DFT results

Task: estimate the r²SCAN result for Cd3Ga3Bi3SeS2 [Cm].
Answer: mean atomic volume 29 Å3/atom

Q: What does rMS-RPBEl give for 2H-silicon?
A: The mean atomic volume is 20 Å3/atom.
Experimentally, Si (Fd-3m) has a volume of 20.02 Å³/atom (298 K, diffraction).

Task: estimate the DFT-LDA result for MgNi2Al [P4/mmm] (under uniaxial strain of +1.5% in the [110] direction).
Answer: mean atomic volume 12 Å3/atom

Q: What does PET-MAD-S 1.6 (machine-learned potential) give for AuAlS2 [R-3m] (-1% (0001) biaxial strain)?
A: The mean atomic volume is 19 Å3/atom.

Task: estimate the HSE result for LaRhIn5 [P4/mmm].
Answer: mean atomic volume 24 Å3/atom

Q: What does HSE give for FeSi (iron monosilicide) [Pm-3m]?
A: The mean atomic volume is 10 Å3/atom.

Q: What does PET-MAD-S 1.6 (machine-learned potential) give for Mg2Cd3SeTe4 [R3m]?
A: The mean atomic volume is 33 Å3/atom.

Q: What does HSE give for Sn7C [Pm]?
A: The mean atomic volume is 29 Å3/atom.

Q: What does GGA-PBEsol give for Ag2Cu [P4/mmm]?
A: The mean atomic volume is 15 Å3/atom.

Task: estimate the r²SCAN result for HgZn3S2Te2 [R3m].
Answer: mean atomic volume 25 Å3/atom

Q: What does r²SCAN give for orthorhombic PtSi [Pnma] (-1% uniaxial strain along [001])?
A: The mean atomic volume is 15 Å3/atom.
Measurements on unstrained PtSi (Pnma) find a volume of 14.95 Å³/atom (diffraction).

Task: estimate the GGA-PBEsol result for Ba2OsH6 [Fm-3m].
Answer: mean atomic volume 14 Å3/atom